Ag1 In2 Ti1 [P3m1, trigonal] by r2SCAN meta-GGA → D_calc 7.689 g/cm3, mean nearest-neighbor separation 2.943 angstrom, unit cell dimension a 3.124 angstrom, c 9.846 angstrom, average distance from the In site to its 12 nearest neighbors 3.145 angstrom
Rh [Fm-3m] by DFT (PBEsol) → D_calc 12.62 g/cm3, mean nearest-neighbor separation 2.675 angstrom, unit cell dimension a 3.783 angstrom, average distance from the Rh site to its 12 nearest neighbors 2.675 angstrom; vs experiment: density = 12.41 g/cm³ (ccp, 293 K), a = 3.8 Å (fcc)
zinc-blende InP [F-43m, cubic] by DFT (PBEsol) → D_calc 4.760 g/cm3, mean nearest-neighbor separation 2.547 angstrom, unit cell dimension a 5.881 angstrom, average distance from the In site to its 4 nearest neighbors 2.547 angstrom; vs experiment: density = 4.79 g/cm³ (theoretical density), a = 5.869 Å (sphalerite, 291.15 K)
N4 Nb2 Ta1 Zr1 [P4mm, tetragonal] by r2SCAN meta-GGA → D_calc 9.678 g/cm3, mean nearest-neighbor separation 2.215 angstrom, unit cell dimension a 3.114 angstrom, c 9.095 angstrom, average distance from the Zr site to its 6 nearest neighbors 2.244 angstrom
L12 ScAl3 [Pm-3m], -4.5% biaxial strain in the (110) plane by DFT (PBEsol) → D_calc 3.306 g/cm3, mean nearest-neighbor separation 2.750 angstrom, shortest center-to-vertex distance in the Al coordination polyhedron 2.750 angstrom, longest Al bond length in the first coordination shell 2.957 angstrom, relative change in the (110) interplanar spacing 2.704 %; vs experiment: unstrained ScAl3 (Pm-3m): density = 3.032 g/cm³ (X-ray density)
KSnP [P63mc] by DFT (PBEsol) → D_calc 3.623 g/cm3, mean nearest-neighbor separation 2.810 angstrom, unit cell dimension a 3.969 angstrom, c 12.68 angstrom, average distance from the P site to its 3 nearest neighbors 2.622 angstrom
luzonite-type InGa3P4 by DFT (PBEsol) → D_calc 4.357 g/cm3, mean nearest-neighbor separation 2.387 angstrom, unit cell dimension a 5.547 angstrom, mean separation ⟨d⟩ between indium and its 4 closest neighbors 2.500 angstrom, mean separation ⟨d⟩ between gallium and its 4 closest neighbors 2.371 angstrom
rock-salt CsCl [Fm-3m] by DFT (PBEsol) → D_calc 3.422 g/cm3, mean nearest-neighbor separation 3.444 angstrom, unit cell dimension a 6.888 angstrom, average distance from the Cs site to its 6 nearest neighbors 3.444 angstrom; vs experiment: density = 3.23 g/cm³ (halite type, high-temperature phase), a = 7.034 Å (rock-salt)
W2BSi [P-6m2] by DFT (PBEsol) → D_calc 13.13 g/cm3, mean nearest-neighbor separation 2.330 angstrom, unit cell dimension a 2.959 angstrom, c 6.780 angstrom, average distance from the B site to its 6 nearest neighbors 2.249 angstrom
Mg1 S4 Zn3 [P-43m, cubic] by DFT (PBEsol) → D_calc 3.615 g/cm3, mean nearest-neighbor separation 2.341 angstrom, unit cell dimension a 5.431 angstrom, mean separation ⟨d⟩ between zinc and its 4 closest neighbors 2.331 angstrom, mean separation ⟨d⟩ between magnesium and its 4 closest neighbors 2.417 angstrom
Cu2 Si2 Sr1 [I4/mmm, tetragonal] by DFT (PBEsol) → D_calc 5.330 g/cm3, mean nearest-neighbor separation 2.564 angstrom, unit cell dimension a 4.144 angstrom, c 9.831 angstrom, average distance from the Cu site to its 4 nearest neighbors 2.411 angstrom; vs experiment: a = 4.2, c = 10 Å (ThCr2Si2 type)
wurtzite CdSe [P63mc, hexagonal] by r2SCAN meta-GGA → D_calc 5.492 g/cm3, mean nearest-neighbor separation 2.657 angstrom, unit cell dimension a 4.343 angstrom, c 7.084 angstrom, shortest distance between cadmium and a neighbouring atom 2.657 angstrom; vs experiment: density = 5.66 g/cm³ (cadmoselite, wurtzite type, X-ray density), a = 4.3, c = 7.02 Å (hexagonal, single crystal)
ScAuSn [P63/mmc] by r2SCAN meta-GGA → D_calc 9.616 g/cm3, mean nearest-neighbor separation 2.851 angstrom, unit cell dimension a 4.671 angstrom, c 6.593 angstrom, average distance from the Sc site to its 14 nearest neighbors 3.180 angstrom
wurtzite CuI by DFT (PBEsol) → D_calc 6.025 g/cm3, mean nearest-neighbor separation 2.571 angstrom, unit cell dimension a 4.190 angstrom, c 6.905 angstrom, average distance from the Cu site to its 4 nearest neighbors 2.574 angstrom; vs experiment: a = 4.31 Å (hP4); CuI (F-43m): density = 5.63 g/cm³ (298 K)
zinc-blende CdTe, under biaxial strain of +1.5% in the (001) plane by DFT (PBEsol) → D_calc 5.771 g/cm3, mean nearest-neighbor separation 2.821 angstrom, shortest center-to-vertex distance in the Te coordination polyhedron 2.821 angstrom, longest Te bond length in the first coordination shell 2.821 angstrom, relative change in the (001) interplanar spacing -2.057 %; vs experiment: unstrained CdTe (zincblende, F-43m): density = 5.87 g/cm³
Be4 S1 Te3 [P-43m, cubic] by DFT (PBEsol) → D_calc 4.694 g/cm3, mean nearest-neighbor separation 2.263 angstrom, unit cell dimension a 5.423 angstrom, mean separation ⟨d⟩ between tellurium and its 4 closest neighbors 2.412 angstrom, mean separation ⟨d⟩ between sulfur and its 4 closest neighbors 2.174 angstrom
zinc-blende AlAs, -1% strain applied along the [001] axis by DFT (PBEsol) → D_calc 3.707 g/cm3, mean nearest-neighbor separation 2.457 angstrom, shortest center-to-vertex distance in the Al coordination polyhedron 2.457 angstrom, longest Al bond length in the first coordination shell 2.457 angstrom, average lateral strain 0.340 %; vs experiment: unstrained AlAs (cubic, F-43m): density = 3.76 g/cm³ (300 K)
L12 NbRh3 by DFT (PBEsol) → D_calc 11.74 g/cm3, mean nearest-neighbor separation 2.718 angstrom, unit cell dimension a 3.844 angstrom, average distance from the Nb site to its 12 nearest neighbors 2.718 angstrom; vs experiment: a = 3.865 Å (L1_2)
zinc-blende GaAs, +2.4% strain applied along the [110] axis by DFT (PBEsol) → D_calc 5.225 g/cm3, mean nearest-neighbor separation 2.453 angstrom, shortest center-to-vertex distance in the As coordination polyhedron 2.453 angstrom, longest As bond length in the first coordination shell 2.472 angstrom, average lateral strain -0.593 %; vs experiment: unstrained GaAs (F-43m): density = 5.3169 g/cm³ (single crystal, 298 K)
Li1 P1 Sn1 [P4/nmm, tetragonal] by r2SCAN meta-GGA → D_calc 3.900 g/cm3, mean nearest-neighbor separation 2.479 angstrom, unit cell dimension a 3.833 angstrom, c 9.079 angstrom, average distance from the Li site to its 6 nearest neighbors 2.850 angstrom
Ag1 Cu1 Sb2 [P-3m1, trigonal] by DFT (PBEsol) → D_calc 8.228 g/cm3, mean nearest-neighbor separation 2.697 angstrom, unit cell dimension a 4.253 angstrom, c 5.347 angstrom, average distance from the Sb site to its 6 nearest neighbors 2.799 angstrom
La1 Mg3 [Fm-3m, cubic] by r2SCAN meta-GGA → D_calc 3.351 g/cm3, mean nearest-neighbor separation 3.242 angstrom, unit cell dimension a 7.488 angstrom, average distance from the Mg site to its 8 nearest neighbors 3.242 angstrom; vs experiment: a = 7.509 Å (probably Fe3Al type (D0_3), originally reported as B32 structure)
WGeTa [I4mm] by DFT (PBEsol) → D_calc 15.21 g/cm3, mean nearest-neighbor separation 2.742 angstrom, unit cell dimension a 3.334 angstrom, c 8.594 angstrom, average distance from the Ta site to its 10 nearest neighbors 2.786 angstrom
rock-salt LaP [Fm-3m, cubic], -1.5% strain applied along the [001] axis by r2SCAN meta-GGA → D_calc 5.095 g/cm3, mean nearest-neighbor separation 2.990 angstrom, shortest center-to-vertex distance in the P coordination polyhedron 2.990 angstrom, longest P bond length in the first coordination shell 3.043 angstrom, average lateral strain 0.233 %; vs experiment: unstrained LaP (Fm-3m): density = 5.22 g/cm³
N4 Ti1 Zr3 [Pm-3m, cubic] by r2SCAN meta-GGA → D_calc 6.800 g/cm3, mean nearest-neighbor separation 2.259 angstrom, unit cell dimension a 4.518 angstrom, average distance from the Ti site to its 6 nearest neighbors 2.259 angstrom
SrGaSnH [P3m1] by DFT (PBEsol) → D_calc 5.415 g/cm3, mean nearest-neighbor separation 2.173 angstrom, unit cell dimension a 4.422 angstrom, c 5.017 angstrom, average distance from the Sn site to its 3 nearest neighbors 2.659 angstrom; vs experiment: a = 4.483, c = 5.191 Å (diffraction)
SrZn2Ge2 [I4/mmm] by DFT (PBEsol) → D_calc 6.079 g/cm3, mean nearest-neighbor separation 2.702 angstrom, unit cell dimension a 4.353 angstrom, c 10.48 angstrom, average distance from the Zn site to its 4 nearest neighbors 2.565 angstrom; vs experiment: a = 4.37, c = 10.61 Å
Pb3 S4 Sc1 [Pm-3m, cubic] by DFT (PBEsol) → D_calc 6.924 g/cm3, mean nearest-neighbor separation 2.878 angstrom, unit cell dimension a 5.755 angstrom, mean separation ⟨d⟩ between scandium and its 6 closest neighbors 2.878 angstrom, mean separation ⟨d⟩ between lead and its 6 closest neighbors 2.878 angstrom
wurtzite InN [P63mc] by DFT (PBEsol) → D_calc 6.900 g/cm3, mean nearest-neighbor separation 2.157 angstrom, unit cell dimension a 3.539 angstrom, c 5.717 angstrom, average distance from the N site to its 4 nearest neighbors 2.159 angstrom; vs experiment: density = 6.88 g/cm³, a = 3.545, c = 5.703 Å (wurtzite, 298 K)
Al1 B1 P2 [R3m, rhombohedral] by DFT (PBEsol) → D_calc 2.619 g/cm3, mean nearest-neighbor separation 2.076 angstrom, unit cell dimension a 3.504 angstrom, c 17.84 angstrom, avg. 1NN shell distance (P site) 2.133 angstrom
CrB-type NbB [Cmcm] by DFT (PBEsol) → D_calc 7.674 g/cm3, mean nearest-neighbor separation 2.136 angstrom, unit cell dimension a 3.277 angstrom, cell length b 8.691 angstrom, c 3.152 angstrom, average distance from the Nb site to its 7 nearest neighbors 2.426 angstrom; vs experiment: density = 7.57 g/cm³ (δ, orthorhombic, theoretical density), a = 3.297, b = 8.722, c = 3.165 Å (on the paper's own axes)
delta-WN [P-6m2, hexagonal] by DFT (PBEsol) → D_calc 16.33 g/cm3, mean nearest-neighbor separation 2.182 angstrom, unit cell dimension a 2.841 angstrom, c 2.877 angstrom, average distance from the W site to its 6 nearest neighbors 2.182 angstrom; vs experiment: density = 15940 kg/m³ (hexagonal), a = 2.893, c = 2.826 Å (simple hexagonal, 298 K)